tetragonal Hf2TcGa2 (space group No. 127) was studied in r²SCAN, where its formation energy from the elements equals -0.6 eV atom⁻¹. Within r2SCAN+U, at 300 K with vibrations, Fe2GeO4 (space group Fd-3m) is found to have a r2SCAN+U volume at 300 K including vibrational effects of 10.83 Å³ per atom. In the lab, Fe2GeO4 (Fd-3m) shows a volume of 10.63 Å³/atom (diffraction). Within G0W0 from r2SCAN (with r2SCAN's spin-orbit coupling added), tetragonal AgZn2AlTe4 (space group No. 121) is found to have a calculated direct bandgap E_g,dir (G0W0 with SOC) of 2.12 eV and a lowest direct bandgap relative to the fundamental bandgap (one-shot GW with spin-orbit interaction) of 0.00 eV. Within HSE, tetragonal Ba4Sb2O (space group No. 107) is found to have a V/N of 37 Å³ per atom. When Ba4Sb2O (I4/mmm) is measured, the volume is 33.55 Å³/atom (diffraction). Within r2SCANh, tetragonal LuIn23Al8P32 (space group No. 111) is found to have a calculated E_gap with SO coupling of 2.25 eV, a crystallographic density D_x of 4.30 g/cm3 and a ΔE vs. competing phases of 34 meV atom⁻¹. hexagonal Hf6NiGa2 (space group No. 189) was studied in r2SCAN+rVV10, where its elastic shear modulus equals 75 GPa and its E-modulus equals 189 GPa. Within HSE, monoclinic Ag2CdGeSe4 (space group No. 7) is found to have a calculated band gap E_g of 1.3 eV. triclinic Cu16Ga15OsSe24S8 (space group No. 1) was studied in r²SCAN, where its site magnetic moment (max.) equals 0.39 μB, its saturation magnetisation μ_0M_s equals 0.00 T and its min(E_non-FM) − E_FM equals -4 meV per magnetic atom. A neutral O vacancy (V_O) in monoclinic aluminium orthoborate (AlBO3) (space group No. 9) was studied in r²SCAN, where its total magnetic moment change ΔM upon vacancy formation equals 0.00 μB. Within r2SCAN+rVV10, the (111) surface of Bi2GeO5 (space group Cmc21) is found to have a γ_surf of 1.1 J/m^2. orthorhombic MnCo5Al6 (space group No. 65) was studied in r²SCAN, where its site magnetic moment (max.) equals 3.14 μB, its saturation magnetisation μ_0M_s equals 0.14 T, its abs((N_↑ − N_↓)/(N_↑ + N_↓)) at E_F equals 50 % and its min(E_non-FM) − E_FM equals 11 meV per magnetic atom. monoclinic BiNiO(AsO4) (space group No. 14) was studied in r2SCAN+U, where its site magnetic moment (max.) equals 1.71 μB, its saturation magnetisation μ_0M_s equals 0.00 T and its min(E_non-FM) − E_FM equals -4 meV per magnetic atom. orthorhombic Y2CuS (space group No. 63) was studied in r2SCAN+rVV10, where its V/N equals 21 Å³ per atom. Within r²SCAN, orthorhombic NaPtGe (space group No. 62) is found to have an elastic shear modulus of 32 GPa and an E-modulus of 87 GPa. rhombohedral Pr2Rh3Ge (space group No. 166) was studied in r²SCAN, where its elastic shear modulus equals 44 GPa and its E-modulus equals 118 GPa. AgIr(SO4)2 (space group C2/m) was studied in r2SCAN, harmonic, where its r2SCAN wavenumber of the lowest Γ-point optical phonon (negative when imaginary) equals -28 1/cm, its highest Γ-point phonon frequency without LO-TO splitting (r2SCAN) equals 1283 1/cm, its DFT (r2SCAN) frequency of the lowest-lying period-doubling lattice mode (imaginary taken as negative) equals -50 1/cm, its phonon ω_min (r2SCAN, negative if imaginary, else 0) equals -50 1/cm and its highest frequency in the r²SCAN phonon dispersion equals 1284 1/cm. Sm2Sn2O7 (space group Fd-3m) was studied in r²SCAN, where its self-trapped hole level depth equals 1.35 eV and its hole self-trapping energy equals 0.39 eV. Within band alignment in G0W0 (on r2SCAN's bands), a pyrochlore yttrium digermanate(110) slab (space group No. 227) is found to have a quasiparticle ionisation energy (IE) from G_0W_0 of 7.17 eV and a depth of the G0W0 quasiparticle conduction band edge below the vacuum level of 1.23 eV. Within r²SCAN, orthorhombic Sr2FeO3 (space group No. 71) is found to have a magnetic moment of 0.0 μB/atom. Within r2SCAN+U, double perovskite Ba2MnMoO6 (space group No. 225) is found to have a site magnetic moment (max.) of 4.22 μB, a saturation magnetisation μ_0M_s of 0.00 T and a min(E_non-FM) − E_FM of -12 meV per magnetic atom. In the lab, it shows an ordered moment of 3.87 μB (for Mn, 1.5 K, neutron powder diffraction). a tetragonal Cd3BeTe4(102) slab (space group No. 121) was studied in r2SCAN+rVV10, where its γ_surf equals 0.4 J/m^2. Within r2SCAN+rVV10, rhombohedral Rb4MgF6 (space group No. 167) is found to have a V/N of 18 Å³ per atom. Within r²SCAN, a tetragonal YScZr8N10(310) slab (space group No. 83) is found to have an O adsorption energy (r2SCAN) of -1.583 eV. an orthorhombic ScSbS3(001) slab (space group No. 62) was studied in r²SCAN (remark: on (001), next to S and Sb), where its energy barrier for dissociating gaseous H2 on the surface (r²SCAN) equals 1.906 eV, its H2 dissociation TS energy (r2SCAN) equals 1.91 eV and its r2SCAN dissociative adsorption energy of H2 (adjacent fragments) equals 1.26 eV.